First-principles data

r²SCAN run on NbCuIn2 (space group P4/mmm), Mo substituting for Nb, 1 in 8 finished: density of states within about 0.4 eV of the Fermi level = 0.328 states/eV per atom
BEEF-vdW run on trigonal Cr3HfTi2N6 (space group #156) finished: density of states within about 0.4 eV of the Fermi level = 0.379 states/eV per atom, spin polarisation near the Fermi level = 6.74 %, largest spin moment on one atom = 2.610 μB
MN15 run on Pb2MgGeSe2S2 (space group C2) finished: calculated band gap = 1.98 eV
r²SCAN run on monoclinic HgZn4S2Te3 (space group #8), neutral antisite mercury on the zinc sublattice (site 2 of 4), 30 atoms per supercell finished: calculated widest gap near the Fermi level = 0.765 eV, calculated gap between filled and empty levels = 0.765 eV
HSE run on monoclinic MgAu2Zn5 (space group #12) finished: density of states within about 0.4 eV of the Fermi level = 0.242 states/eV per atom
r²SCAN run on cubic Zr6AuGa (space group #200) finished: lattice constant a = 5.496 Å
r²SCAN run on PuO2 (space group Fm-3m) finished: largest spin moment on one atom = 4.203 μB
r²SCAN run on AgOF, (010) thin film, film thickness ~10 Å, plane indexed on the ordered lattice (remark: doubtful: the cell's symmetry or starting geometry may have kept it from a lower structure) finished: calculated band gap = 0.28 eV
evGW0@r²SCAN run on Mg5STeSe3 (space group Cm) finished: calculated band gap = 3.62 eV
GGA-PBEsol run on BaYAgSSe2 (space group Cmcm) finished: volume = 24.8 Å³/atom
HSE run on A15 V3Pd, arsenic on the vanadium site, 1-in-24 replacement finished: density of states within about 0.4 eV of the Fermi level = 0.792 states/eV per atom
r²SCAN run on YScAgCu (space group P4mm), neutral Y-on-Sc antisite, 32-atom cell finished: mean outward shift of the defect site's first shell of neighbours = 0.093 Å, largest shift of a host atom = 0.134 Å
GGA-PBEsol run on zincblende AlN, gold on the aluminum site, 1-in-16 replacement finished: net spin moment of the cell = 2 μB, largest spin moment on one atom = 0.428 μB
r²SCAN+D3(BJ) run on MgB7 (space group Imma), Ge substituting for B (site 5 of 5), 1 in 56 finished: calculated widest gap near the Fermi level = 1.496 eV, calculated gap between filled and empty levels = 0.000 eV; vs measured: undoped MgB7 (Imma): band gap 1.9 eV (single crystal, UV-vis spectroscopy)
GGA-PBEsol run on tetragonal ZrAgSi2 (space group #129) finished: density of states within about 0.4 eV of the Fermi level = 0.403 states/eV per atom
v2-sregTM run on orthorhombic Zr2Co2Sn (space group #65), (110) slab, 14.9 Å slab finished: work function = 3.60 eV